First-principles data

Sn₂Au₂La in P2₁/m, #11
functional: r²SCAN
mean distance from the La site to its 18 nearest neighbours: 3.682 Å

Sn₃VS₅Se₃ in Pm, #6
functional: r2SCAN+rVV10
net magnetic moment: 0.1 μB/atom

VTiSi₂ in Immm, #71
functional: rev-vdW-DF2
density of states within about 0.2 eV of the Fermi level: 0.595 states/eV per atom
mean Fermi velocity: 4.243 10⁵ m/s

AuAgBaTe₂ in Cmme, #67
functional: DFT-LDA
remark: doubtful: it includes the strain energy of another functional's geometry
formation energy: -0.6 eV/atom

Ta₂CSeS in Cm, #8
functional: DFT-LDA
density of states within about 0.4 eV of the Fermi level: 0.222 states/eV per atom

Mg₃Te₂S in Cc, #9, +1.5% (001) biaxial strain
functional: GGA-PBEsol
lowest optical phonon at the zone centre (negative if imaginary): 43.72 cm⁻¹
mean electronic relative permittivity: 5.309
long-wavelength refractive index (mean over directions): 2.304

PdPt₂Cr in P4/mmm, #123
functional: GGA-PBEsol
volume: 14 Å³/atom

ScNi2Pb in Fm-3m
functional: HSE
elastic constant C44: 67.52 GPa
Poisson's ratio (Hill average): 0.328
longitudinal speed of sound in a polycrystal: 4.427 km/s
transverse speed of sound in a polycrystal: 2.240 km/s
elastic Debye temperature: 298.9 K

LiSnAs in R-3m
functional: DFT-LDA
shear modulus (Hill average): 30.62 GPa
Young's modulus (Hill average): 75.32 GPa
elastic constant C11: 94.92 GPa
elastic constant C12: 33.99 GPa
elastic constant C13: 26.27 GPa
elastic constant C33: 64.99 GPa

AgAu₂Si in R3̄m, #166
functional: GGA-PBEsol
elastic constant C13: 129.9 GPa
elastic constant C33: 204.3 GPa
elastic constant C44: 37.96 GPa
Drude plasma energy (mean over directions): 7.101 eV
Drude plasma energy (in the basal plane): 7.111 eV
Drude plasma energy (along c): 7.081 eV

Pt₃Si₂ in R3̄m, #166, lattice parameters set to Co₃Si₂ values
functional: r²SCAN
mean distance to the nearest neighbour: 2.278 Å
mean distance from the Pt site to its 11 nearest neighbours: 2.508 Å

costibite cobalt antimony sulfide in Pmn2₁, #31
functional: HSE
remark: doubtful
calculated smallest direct gap: 1.130 eV
observed: CoSbS (Pbca): band gap = 0.69 eV (polycrystal, Arrhenius slope of the intrinsic resistivity above 700 K)